Q: What does HISS give for Ti4Ta4C7N (space group Fdd2) (distant pair)?
A: The density of states within about 0.4 eV of the Fermi level is 0.220 states/eV per atom.

Task: estimate the r²SCAN+rVV10 result for a tantalum atom occupying a tungsten lattice site in WTi2SiC4 (space group P3m1) (site fraction 1/4).
Answer: density of states within about 0.4 eV of the Fermi level 0.245 states/eV per atom

Task: estimate the TM result for ScPt5Si (space group P4/mmm).
Answer: density of states within about 0.4 eV of the Fermi level 0.345 states/eV per atom

Q: What does PBEsol give for a lead atom occupying an aluminum lattice site in Au6CuAl2 (space group Fmmm) (site fraction 1/6)?
A: The density of states within about 0.4 eV of the Fermi level is 0.304 states/eV per atom.

Q: What does LDA give for In substituting for Ni in CuAl2-type Ta2Ni (space group I4/mcm) (1 in 8)?
A: The density of states within about 0.4 eV of the Fermi level is 0.947 states/eV per atom.

Q: What does OFR2 give for a tin atom occupying a zinc lattice site (8-fold site) in BaMg6Zn4 (space group P-6m2) (site fraction 1/12)?
A: The density of states within about 0.4 eV of the Fermi level is 0.386 states/eV per atom.

Q: What does HSE06 give for D03 Mn3Si (remark: doubtful: the cells may be in different spin or electronic states, so their differences needn't come from the stated change)?
A: The density of states within about 0.4 eV of the Fermi level is 0.327 states/eV per atom, the spin polarisation near the Fermi level is -86.49 % and the largest spin moment on one atom is 1.335 μB.
Experimentally, it has an ordered moment of 0.19 μB (single crystal, for Mn, single-crystal neutron diffraction).

Q: What does mBEEF give for ZrTi2Al5 (space group C2/m)?
A: The density of states within about 0.4 eV of the Fermi level is 0.473 states/eV per atom.